{"formula": "orthorhombic VPd2 intermetallic", "sg": "Immm", "xc": "PBE", "cell volume per atom [Å³ per atom]": 14.5, "measured": "volume = 14.18 Å³/atom (diffraction)"}
{"formula": "rhombohedral TlLu2AsSe2", "sg": "R-3m", "xc": "r2SCAN+rVV10", "cell volume per atom [Å³ per atom]": 26.2}
{"formula": "hexagonal LaHg2 intermetallic", "sg": "P6/mmm", "xc": "r²SCAN", "cell volume per atom [Å³ per atom]": 26.5, "measured": "volume = 25.83 Å³/atom (diffraction)"}
{"formula": "tetragonal bismuth oxyselenide", "sg": "I4/mmm", "xc": "r2SCAN+rVV10", "cell volume per atom [Å³ per atom]": 18.4, "measured": "volume = 18.49 Å³/atom (diffraction)"}
{"formula": "La2BiI5", "sg": "C2/m", "xc": "r2SCAN+D4", "cell volume per atom [Å³ per atom]": 40.1}
{"formula": "tetragonal Eu2VO4 (europium vanadium oxide)", "sg": "I4/mmm", "xc": "PBE", "cell volume per atom [Å³ per atom]": 13.0, "measured": "volume = 13.22 Å³/atom (diffraction)"}
{"formula": "tetragonal iron(II) tantalate", "sg": "P42/mnm", "xc": "PBE", "cell volume per atom [Å³ per atom]": 11.8, "measured": "volume = 11.58 Å³/atom (diffraction)"}
{"formula": "Sc3SiC", "sg": "Pm-3m", "xc": "PBE", "cell volume per atom [Å³ per atom]": 17.3}